DFT results

SrRuO3 (SRO) in P6_3mc (at a pressure of 15 GPa) was studied in MACE-MPA-0 (machine-learned potential) (remark: doubtful), where its average volume per atom equals 12.1 Å³ per atom. Experimentally, SrRuO3 (Pnma) at ambient pressure has a volume of 12.08 Å³/atom (diffraction).

VTi2Si2C5 in P3m1 (-1.5% biaxial strain parallel to (11-20)) was studied in MACE-MPA-0 (machine-learned potential), where its average volume per atom equals 11.5 Å³ per atom.

Within rVV10, C6H12N2PdS4 in P-1 (at a pressure of 3 GPa) is found to have an average volume per atom of 9.7 Å³ per atom.

Within MACE-MPA-0 (machine-learned potential), La2NiPdZn in Imm2 is found to have an average volume per atom of 22.1 Å³ per atom.